CrGeAl₂ (I4/mmm, #139), P = 5 GPa; PBEsol+DMFT; largest screened d-shell local moment in the paramagnetic phase 1.607 Bohr magnetons; maximum short-time (τ = 0) d-shell moment 2.419 Bohr magnetons
WMoN2 (P-6m2); r2SCAN+D3(BJ); density of states N(E) averaged over approximately E_F ± 0.2 eV 0.508 states/eV per atom; average electron speed at the Fermi level 6.444 10⁵ m/s
Pt₃Fe (I4/mmm, #139), +0.75% (001) biaxial strain; DFT-PBEsol; net spin moment 0.94 Bohr magnetons per atom [experiment: unstrained Fe0.25Pt0.75 (alloy, Fm-3m): saturation moment per atom 0.94 μB (4.2 K, magnetization)]
Mg₂SrSb₂O₈ (R3̄, #148); DFT-HSE06; theoretical VBM–CBM gap 3.74 eV
C₂P₂O₆Te₂ (C2/c, #15), P = 6 GPa; HISS+SOC; theoretical minimum direct energy gap 2.983 eV; hole effective mass (harmonic mean over directions) 0.456 m₀
In₃Cu₄Ni₄Pd (P3m1, #156), P = 3 GPa; AM05; density of states N(E) averaged over approximately E_F ± 0.4 eV 0.535 states/eV per atom
TaVNi6 (Pmm2), +3.6% biaxial strain in the (010) plane; SOGGA; average volume per atom 11.8 Å³/atom
Zr₃GeO₈ (I4̄2m, #121), P = 4.5 GPa; HSE12; theoretical VBM–CBM gap 6.31 eV
FeCr₃S₄ (I4̄2m, #121); DFT-HSE06 (remark: doubtful: it includes the strain energy of another functional's geometry); enthalpy of formation -0.48 eV/atom
BiP (R3̄m, #166), P = 0.5 GPa; RPA@r2SCAN (remark: doubtful: it includes the strain energy of another functional's geometry); enthalpy difference with respect to the C2/m structure 93.07 meV/atom
W3Au (Pm-3n), +0.8% uniaxial strain along [111]; DFT-HSE06; strain energy per atom -0.288 meV/atom; uniaxial stress σ (positive in tension) -0.523 GPa
BiIn (P4₂/mnm, #136); DFT (LDA); average volume per atom 39.3 Å³/atom [experiment: BiIn (P4/nmm): volume 29.88 Å³/atom (diffraction)]
GaIn₅N₅As (Cm, #8), -2% (001) biaxial strain; DFT-r2SCAN; density of states N(E) averaged over approximately E_F ± 0.4 eV 0.069 states/eV per atom; strain energy per atom 8.227 meV/atom; average in-plane stress (σ_xx + σ_yy)/2 (tensile > 0) -4.000 GPa
Ag₂MgGeSe₄ (Aem2, #39); DFT-r2SCAN; average volume per atom 26.2 Å³/atom
ordered CuInS₁.₅Te₀.₅ (C2, #5); MACE-MPA-0+D3(BJ) (machine-learned potential); G_Hill 19.83 GPa; E_Hill 53.88 GPa; ν_VRH 0.358; polycrystalline P-wave velocity 4.144 km/s; shear sound speed (polycrystalline) 1.947 km/s; elastic-constant Debye temperature T_D 229.3 K
AgY₄Mg₃ (P4/mmm, #123), -0.5% (110) biaxial strain; rVV10; density of states N(E) averaged over approximately E_F ± 0.2 eV 1.140 states/eV per atom